Calculated properties

At the r2SCAN-L level, monoclinic Cd<sub>6</sub>S<sub>4</sub>TeSe (space group Cm) shows a hole mass (harmonic mean over directions) of 0.362 m_e and an energy of mixing from Cd3S2Se and Cd3S2Te in the Cmc21 structure of 3.226 meV/atom. At the PET-OMat-S (machine-learned potential) level, tetragonal ordered Zr<sub>2</sub>Sn<sub>0.75</sub>Ge<sub>0.25</sub> (space group P422) shows a volume of 22.4 Å³/atom. At the PBEsol level, cubic IrTiP (space group F-43m) (at a pressure of 2 GPa) shows a lowest optical phonon at the zone centre (negative if imaginary) of 264.5 cm⁻¹. At the PBEsol level, monoclinic Ti<sub>2</sub>Cs<sub>2</sub>O<sub>5</sub> (space group C2/m) (remark: doubtful) shows a mean electron effective mass of 3.10 m_e. According to rMS-RPBEl, CaAlIn (space group I4/mmm) has a density of states within about 0.2 eV of the Fermi level of 0.524 states/eV per atom. According to MACE-MPA-0 (machine-learned potential), tetragonal Pb<sub>2</sub>SiO<sub>4</sub> (space group I4/mmm) has a lowest optical phonon at the zone centre (negative if imaginary) of -59.35 cm⁻¹. Experimentally, unstrained HgS (P3221) has a volume of 23.55 Å³/atom (diffraction). At the rev-vdW-DF2 level, cinnabar (HgS) (space group P3221) (-0.75% uniaxial strain along [0001]) shows a volume of 24.2 Å³/atom. According to SevenNet-0 (machine-learned potential), tetragonal Hg<sub>3</sub>La<sub>2</sub>Ca (space group P4/mmm) (remark: without LO-TO splitting) has a highest zone-center phonon frequency of 141 cm-1. At the revTPSS level, orthorhombic IrTiZr (space group Imma) (remark: doubtful: it includes the strain energy of another functional's geometry) shows a formation energy of -0.76 eV/atom. At the PET-OMat-S (machine-learned potential) level, tetragonal Al<sub>6</sub>Pt<sub>4</sub>RhCu (space group I4/mmm) shows a volume of 14.5 Å³/atom. At the optB86b-vdW level, cubic Ge<sub>3</sub>P<sub>4</sub> (space group Fd-3m) shows a density of states within about 0.4 eV of the Fermi level of 0.489 states/eV per atom. At the PBEsol level, tetragonal TaScP<sub>2</sub> (space group P4/mmm) shows an elastic constant C13 of 36.30 GPa, an elastic constant C33 of 393.7 GPa, an elastic constant C44 of 53.66 GPa, a Drude plasma energy (mean over directions) of 6.377 eV, a Drude plasma energy (in the basal plane) of 6.226 eV and a Drude plasma energy (along c) of 6.667 eV.